First-principles data

We ran AM05 on monoclinic Pt₂Ni₆GeSi₃ (space group No. 6) (remark: doubtful: it includes the strain energy of another functional's geometry) and found that its E_form is -0.58 eV/atom.
When tetragonal Sr₃HfTiO₇ (space group No. 107) ((001) in-plane biaxial strain of +2.4%, no out-of-plane cell relaxation) is calculated with r2SCAN, the average nearest-neighbor distance ⟨dNN⟩ is 2.158 Å, the shortest bond length from Sr to its first coordination sphere is 2.467 Å and the longest Sr bond length in the first coordination shell is 2.945 Å.
When Co2Ag2AlAs (space group P3m1) (+4.5% uniaxial strain along [0001]) is calculated with optB86b-vdW (remark: doubtful), the magnetization M is 0.00 μB/atom.
We ran PBE+D3(BJ) on TaWSSe3 (space group P3m1) and found that its E_form is -0.78 eV/atom.
We ran optB88-vdW on rhombohedral Fe₂Pt₃ (space group No. 166) (-1% (0001) biaxial strain) and found that its magnetization M is 1.26 μB/atom.
We ran MACE-MPA-0+D3(BJ) (machine-learned potential) on monoclinic Ge₃Si₃N₈ (space group No. 5) (-2% (100) biaxial strain) and found that its strain energy Es is 7.713 meV atom⁻¹ and its mean in-plane normal stress in the tension-positive convention is -5.737 GPa.
We ran GW (G0W0 from PBE) on orthorhombic PbSnO₃ (space group No. 38) and found that its computed band gap is 2.00 eV. In the lab, PbSnO3 (Fd-3m) shows a band gap of 2.8 eV (powder, UV-vis diffuse reflectance).
We ran PET-OMAD-S (machine-learned potential) on tetragonal AlIn₂P₂As (space group No. 119) and found that its minimum optical phonon frequency ω_min at the Γ point (imaginary modes negative) is 53.27 1/cm.
When In2GaAlS6 (space group R3) is calculated with SevenNet-l3i5 (machine-learned potential), the Hill shear modulus is 24.81 GPa, the VRH-averaged elastic modulus E is 67.54 GPa, the single-crystal elastic constant C11 is 130.1 GPa, the single-crystal elastic constant C12 is 72.74 GPa, the single-crystal elastic constant C13 is 49.70 GPa and the single-crystal elastic constant C33 is 128.0 GPa.
When SiGe (space group P63/mmc) is calculated with PBEsol, the longitudinal sound speed in the polycrystalline material is 5.036 km s⁻¹, the polycrystalline transverse sound velocity is 2.475 km s⁻¹ and the Debye temperature from elastic constants is 318.0 K.
When cubic ZnCdGa₄O₈ (space group No. 216) (-1.5% (001) biaxial strain) is calculated with SevenNet-l3i5 (machine-learned potential), the average volume per atom is 11.3 A^3/atom.
We ran r2SCAN on cubic Mn₄GeS₈ (space group No. 216) (remark: doubtful: it includes the strain energy of another functional's geometry) and found that its E_form is -0.55 eV/atom.
When tetragonal KLaZr₂O₆ (space group No. 123) is calculated with PBE (remark: without LO-TO splitting), the maximum zone-center phonon frequency (no LO-TO splitting) is 733 1/cm.
We ran PBE on triclinic YW₆P₄Cl₄ (space group No. 2) and found that its longest W bond length in the first coordination shell is 3.108 Å.
We ran PBE+D3(BJ) on rhombohedral MoSeTe (space group No. 160) and found that its K0 is 53 GPa.
When tetragonal SnSiO₄ (space group No. 113) is calculated with PET-MAD-S 1.6+D3(BJ) (machine-learned potential), the Hill shear modulus is 139.7 GPa, the VRH-averaged elastic modulus E is 352.0 GPa, the single-crystal elastic constant C11 is 318.7 GPa, the single-crystal elastic constant C12 is 182.7 GPa, the single-crystal elastic constant C13 is 166.6 GPa and the single-crystal elastic constant C33 is 592.7 GPa.